Calculated properties

| crystal | symmetry | case | experimental value | method | remark | result |
|---|---|---|---|---|---|---|
| Sc4BiTe2Se | P2/m | Sb atom occupying a Bi lattice site (Sb_Bi), 1 in 4 | - | r2SCAN | - | lattice constant a 7.134 Å; lattice constant b 4.096 Å; lattice constant c 7.121 Å; mean distance from the doped site to its 6 nearest neighbours 2.856 Å; change in volume per atom -0.422 % |
| TaSi2 | P3212 | Ru substituting for Si, 1 in 18 | - | r2SCAN | - | lattice constant a 4.774 Å; lattice constant c 6.622 Å; mean distance from the doped site to its 14 nearest neighbours 2.837 Å; change in volume per atom 0.880 % |
| Zr5Ti2N7 | R-3m | - | - | r2SCAN | - | lattice constant a 3.182 Å; lattice constant c 54.30 Å |
| Sr4GaSi3 | Pmm2 | - | - | r2SCAN | - | lattice constant a 4.151 Å; lattice constant b 4.785 Å; lattice constant c 11.51 Å |
| Ba5Au2Bi | Fmmm | Rb atom occupying a Ba lattice site (Rb_Ba) (14-fold site), 1 in 20 | - | PBEsol | - | lattice constant a 12.48 Å; lattice constant b 12.47 Å; lattice constant c 15.42 Å; mean distance from the doped site to its 14 nearest neighbours 3.810 Å; change in volume per atom 0.867 % |
| rock-salt ZnO | Fm-3m | Ca substituting for Zn, 6.25% Ca | - | HSE06 | - | lattice constant a 4.308 Å; mean distance from the doped site to its 6 nearest neighbours 2.257 Å; change in volume per atom 2.362 % |
| ordered In0.25Ga0.75P0.5Sb0.5 | C2 | - | - | r2SCAN | - | lattice constant a 13.04 Å; lattice constant b 5.906 Å; lattice constant c 5.915 Å |
| Sc2Ge | P4/nmm | Sn atom occupying a Ge lattice site (Sn_Ge), 1 in 8 | - | r2SCAN | - | lattice constant a 4.098 Å; lattice constant c 7.511 Å; mean distance from the doped site to its 9 nearest neighbours 2.985 Å; change in volume per atom 1.931 % |
| Ca4AuAgN2 | Pm | - | - | r2SCAN | - | lattice constant a 3.558 Å; lattice constant b 4.906 Å; lattice constant c 9.284 Å |
| Ti2S3 | P-31c | - | - | r2SCAN | - | lattice constant a 5.949 Å; lattice constant c 11.54 Å |
| Ga4Al3P2As5 | R3m | Fe atom occupying a Ga lattice site (Fe_Ga) (site 3 of 4), 1 in 12 | - | r2SCAN | - | lattice constant a 3.968 Å; lattice constant c 68.03 Å; mean distance from the doped site to its 4 nearest neighbours 2.420 Å; change in volume per atom -0.051 % |
| CuAu-I-type MnPd | - | As atom occupying a Pd lattice site (As_Pd), 1 in 16 | - | r2SCAN | - | lattice constant a 2.857 Å; lattice constant c 3.649 Å; mean distance from the doped site to its 12 nearest neighbours 2.785 Å; change in volume per atom 0.093 % |
| Sc4Pd2Ag | R-3m | - | - | r2SCAN | - | lattice constant a 4.681 Å; lattice constant c 22.38 Å; density 5.871 g/cm³; mean distance to the nearest neighbour 2.791 Å; shortest distance between two atoms 2.760 Å |
| ZrPd14In | P4/mmm | - | - | r2SCAN | - | lattice constant a 5.610 Å; lattice constant c 7.868 Å |
| Ca2TeF2 | I4/mmm | Na atom occupying a Ca lattice site (Na_Ca), 1 in 10 | - | r2SCAN | - | lattice constant a 3.936 Å; lattice constant c 12.65 Å; mean distance from the doped site to its 4 nearest neighbours 2.358 Å; change in volume per atom 0.458 % |
| RuCuAl | F-43m | Mo atom occupying a Ru lattice site (Mo_Ru), 12.5% Mo | - | r2SCAN | - | lattice constant a 5.642 Å; mean distance from the doped site to its 4 nearest neighbours 2.398 Å; change in volume per atom 0.748 % |
| HfTaSnSe6 | Cm | - | - | rVV10 | - | lattice constant a 13.97 Å; lattice constant b 3.744 Å; lattice constant c 9.074 Å |
| U2Pt2In | P4/mbm | - | a = 7.654, c = 3.725 Å (U3Si2 type) | PBEsol | not the ground state | lattice constant a 7.693 Å; lattice constant c 3.572 Å; density 15.41 g/cm³; mean distance to the nearest neighbour 2.838 Å; shortest distance between two atoms 2.798 Å |
| ordered Cs1.5Rb0.5AgBi | Pm | - | - | HSE06 | - | lattice constant a 7.122 Å; lattice constant b 6.945 Å; lattice constant c 7.460 Å; β of the conventional cell 106.9 ° |
| Sc5Co2As | Fmmm | - | - | r2SCAN | - | lattice constant a 9.402 Å; lattice constant b 9.402 Å; lattice constant c 13.45 Å |
| Cr2CoGaO6 | R3 | - | - | PBEsol | - | lattice constant a 4.912 Å; lattice constant c 13.32 Å |
| BaMgF4 | Cmc21 | - | a = 4.126, b = 14.518, c = 5.821 Å (orthorhombic BaZnF4 type, single crystal, Cmc21 setting, single-crystal diffraction data from literature, on the paper's own axes) | HSE06 | - | lattice constant a 4.114 Å; lattice constant b 14.71 Å; lattice constant c 5.860 Å |
| VIr6Rh | P4/mmm | Fe atom occupying an Ir lattice site (Fe_Ir) (next to 8 Ir and 4 Rh), 1 in 24 | - | r2SCAN | - | lattice constant a 3.821 Å; lattice constant c 7.623 Å; mean distance from the doped site to its 12 nearest neighbours 2.709 Å; change in volume per atom -0.273 % |
| CaSn3S4 | Cmmm | As atom occupying a S lattice site (As_S) (next to 2 Ca and 4 Sn), 1 in 16 | - | r2SCAN | doubtful: the cells may differ in a second way, such as a distortion that only some of them made, so their differences needn't come from the stated change | lattice constant a 8.360 Å; change in volume per atom 1.182 % |